{"formula": "Ca2Zr7O16", "sg": "C2/m", "xc": "HSE06", "calculated band gap [eV]": 5.11}
{"formula": "diindium pentatelluride(I)", "sg": "Cc", "xc": "an optimally tuned hybrid with spin-orbit coupling", "calculated band gap [eV]": 1.26}
{"formula": "ThNi2Si2", "sg": "P4/nmm", "xc": "r2SCAN", "calculated band gap [eV]": 0.00}
{"formula": "S", "sg": "R-3", "observed": "S (orthorhombic, Fddd): band gap = 2.6 eV", "xc": "HSE06", "calculated band gap [eV]": 2.89}
{"formula": "GaN", "sg": "I432", "observed": "GaN (wurtzite, P63mc): band gap = 3.42 eV (300 K)", "xc": "HSE06", "calculated band gap [eV]": 2.56}
{"formula": "Sn(PF6)2", "sg": "Pa-3", "xc": "HSE06+D3", "calculated band gap [eV]": 7.30}
{"formula": "RuAs4", "sg": "C2/c", "xc": "r²SCAN+rVV10", "calculated band gap [eV]": 0.36}
{"formula": "Sc2B3O", "sg": "R-3m", "xc": "r2SCAN", "calculated band gap [eV]": 0.00}
{"formula": "Rb2PdSnTe4", "sg": "I4/mcm", "xc": "r²SCAN+rVV10", "calculated band gap [eV]": 1.22}
{"formula": "BeGe3O7", "sg": "Cmcm", "xc": "DD-r²SCANH with spin-orbit coupling", "calculated band gap [eV]": 6.18}
{"formula": "RbTlHg2Cl6", "sg": "P4/mmm", "xc": "HSEsol", "calculated band gap [eV]": 2.83}
{"formula": "ZnBeS2", "sg": "Cm", "xc": "HSE06", "calculated band gap [eV]": 3.91}
{"formula": "K3CuSn2Si2", "sg": "Pmmn", "xc": "HSE06", "calculated band gap [eV]": 1.25}
{"formula": "In2SnSe", "sg": "I-42d", "xc": "HSE06", "calculated band gap [eV]": 0.00}
{"formula": "Sm2BiTe", "sg": "R-3m", "xc": "r2SCAN", "remark": "4f levels left out", "calculated band gap [eV]": 0.00}
{"formula": "α-Rh2As", "xc": "r2SCAN", "calculated band gap [eV]": 0.00}
{"formula": "InAlO3", "sg": "Pna21", "xc": "HSE06", "calculated band gap [eV]": 4.00}
{"formula": "NaLiCa4Sb2O2", "sg": "I4/mmm", "xc": "HSE06", "calculated band gap [eV]": 1.13}
{"formula": "Na2ZnF4", "sg": "Pbam", "xc": "HSE06", "calculated band gap [eV]": 6.93}
{"formula": "LiBiSe2", "sg": "R-3m", "xc": "HSE06", "calculated band gap [eV]": 1.54}
{"formula": "ZnInOF3", "sg": "Amm2", "xc": "r²SCAN+rVV10", "calculated band gap [eV]": 2.59}
{"formula": "RbCu2I2Br", "sg": "Imm2", "xc": "HSE06", "calculated band gap [eV]": 3.12}
{"formula": "TlBiO2", "sg": "Cm", "xc": "HSE06", "calculated band gap [eV]": 1.08}
{"formula": "Zn2Sn3Te5", "sg": "R3m", "xc": "HSE06", "calculated band gap [eV]": 0.66}
{"formula": "K2Cu2SeS", "sg": "P-6m2", "xc": "HSE06", "calculated band gap [eV]": 1.37}
{"formula": "rock-salt tin monoselenide", "observed": "SnSe (orthorhombic layered, Pnma): band gap = 0.98 eV (80 K, optical absorption)", "xc": "HSEsol", "calculated band gap [eV]": 0.00}
{"formula": "LaIrAs", "sg": "I41md", "observed": "band gap = 0 eV (a metal, no gap)", "xc": "r2SCAN", "calculated band gap [eV]": 0.00}
{"formula": "Mg2Hf2Te4IBr3", "sg": "P3m1", "xc": "r²SCAN+D4", "calculated band gap [eV]": 0.00}
{"formula": "tin monosulfide", "sg": "P213", "observed": "SnS (α, herzenbergite): band gap = 1.1 eV (bulk)", "xc": "HSE06", "calculated band gap [eV]": 2.11}
{"formula": "Ca2MgGe2", "sg": "P4/mbm", "xc": "r2SCAN", "calculated band gap [eV]": 0.00}
{"formula": "Cu5GaTe4", "sg": "I-42m", "xc": "HSE06", "calculated band gap [eV]": 0.00}
{"formula": "cesium hydrosulfide", "sg": "I4/m", "xc": "GW (G0W0 from r²SCAN)", "calculated band gap [eV]": 6.03}